Calculated properties

According to r²SCAN, the (0001) surface of MgCd8TeS8 [P-31m] has a γ_surf of 0.49 J/m2. According to r2SCAN+U, the vanadium(V) oxide(110) surface [Fdd2, #43] (on: anion) has an E_ads(H) on an anion of -1.46 eV. According to r2SCAN+rVV10, Al1 La1 N4 Sc2 [Cmcm, #63] has a net magnetic moment μ of 0.00 μB/atom. At the r2SCAN+rVV10 level, Ag1 C2 O2 [P2_1/c, #14] shows an elastic shear modulus of 12 GPa and a Young's modulus (Y) of 32 GPa. According to r²SCAN, Cu7Si6O18 [R3] has an atomic volume of 15.3 Å^3/atom. At the r²SCAN level, the Al2 Li2 Pt1(01-12) surface [P-3m1, #164] shows a WF of 3.40 eV. According to r2SCAN+U+rVV10, Co2 O6 Te1 Ti1 [P-3, #147] has a formation energy from the elements of -1.84 eV atom⁻¹. At the G0W0 with spin-orbit coupling level, KNbSe2 [P63/mmc] shows a calculated E_gap of 1.15 eV. According to r2SCAN+rVV10, Bi3 Br5 F10 Sb2 [C2/m, #12] has a formation energy from the elements of -1.96 eV atom⁻¹. At the the study of adsorption in HSE06 (starting from r2SCAN+rVV10's structures) level, the Li1 P1 Sc2 Se2(0001) surface [P-3m1, #164] (slab: large) shows a CO adsorption energy (HSE06) of -0.24 eV. According to r²SCAN, Al2 O4 Sn1 [Cm, #8] has a calculated smallest direct gap of 3.50 eV. According to PBEsol, the C2 Ga1 Sb1 Zr3(0001) surface [R3m, #160] has a γ_surf of 0.57 J/m2. At the r²SCAN level, Ca7 F48 Ge7 Pb2 [P1, #1] shows an elastic shear modulus of 15 GPa and a Young's modulus (Y) of 33 GPa. According to r²SCAN, As2 Ni4 Np1 [P4_2/mnm, #136] has a ρ_calc of 10.41 g/cm³, an energy relative to competing phases of 14 meV atom⁻¹, a cohesive energy of the solid of 4.66 eV atom⁻¹ and an electronic density of states at the Fermi level N(E_F) of 0.74 per eV per atom. At the r²SCAN level, boron phosphide [P6_3mc, #186] shows a ρ_calc of 2.97 g/cm³, an energy relative to competing phases of -293 meV atom⁻¹ and a cohesive energy of the solid of 5.27 eV atom⁻¹. When BP (F-43m) is measured, the cohesive energy is 5.04 eV per atom (heats of formation). When BP (cubic, F-43m) is measured, the density is 2.9 g/cm³ (298 K). At the r2SCAN+rVV10 level, Pb1 Pt1 Tl1 [P4/nmm, #129] shows a bulk elastic modulus of 79 GPa. At the an estimate of Ce³⁺'s light (PBEsol ΔSCF and a learned potential's force constants, scaled to measurement) level, Gd1 I4 Na1 [P2/m, #10] shows an estimated E_em (Ce³⁺, 5d→4f) of 2.82 eV. According to r²SCAN, Hf6 In3 N4 [P-6m2, #187] has an atomic volume of 15.9 Å^3/atom. At the r²SCAN level, Ba4C26F5 [P-6] shows a mean specific surface energy of the Wulff polyhedron of 0.52 J/m2, a surface area fraction of the dominant form on the equilibrium crystal shape of 69 %, a flatness of the Wulff polyhedron of 9.94, a degree of elongation of the equilibrium particle shape of 1 and a sphericity (Wulff construction) of 0.45. At the r²SCAN level, Zn2ScTi2NbO10 [Pbcm] shows an atomic volume of 12.1 Å^3/atom. At the r²SCAN level, the Ni4 Pb1 Ta1(001) surface [P4/nmm, #129] shows a r2SCAN energy change on adsorption of H2S without dissociation of -0.12 eV. At the r²SCAN level, K1 P2 S6 Sb1 [P2_1, #4] shows a ρ_calc of 2.69 g/cm³, an energy relative to competing phases of -25 meV atom⁻¹ and a cohesive energy of the solid of 3.36 eV atom⁻¹. According to r²SCAN, Re1 Sc2 Si2 [C2/m, #12] has a net magnetic moment μ of 0.00 μB/atom. According to r²SCAN, TlCoRhO4 [Pmmn] has a formation energy from the elements of -1.02 eV atom⁻¹. According to r²SCAN, Ga1 N3 Ti4 [P6_3/mmc, #194] has a net magnetic moment μ of 0.00 μB/atom. At the r²SCAN level, the (001) surface of Ca4ThB10C10 [P4/m] (remark: on the Ca4Th side of (001), next to Ca and Th) shows a r2SCAN dissociative adsorption energy of CH4 (adjacent fragments) of -1.09 eV. At the HSE06 level, K7SrAl8O15N [P-1] shows a calculated E_gap of 3.81 eV. At the r²SCAN level, the (110) surface of Th3Co3Sb4 [I-43d] shows a WF of 4.17 eV. According to r²SCAN, Ga8 H1 Ir7 Ru9 Ti8 [Imm2, #44] (spin-paired calculation) has a formation energy from the elements of -0.82 eV atom⁻¹. At the r²SCAN level, Co2 In1 Sc2 [P4/mbm, #127] shows an elastic shear modulus of 44 GPa and a Young's modulus (Y) of 113 GPa. At the rev-vdW-DF2 level, PtGaSe3 [P-3m1] shows a net magnetic moment μ of 0.00 μB/atom. According to r2SCAN+rVV10, uranyl sulfate [C2/c, #15] has a net magnetic moment μ of 0.00 μB/atom.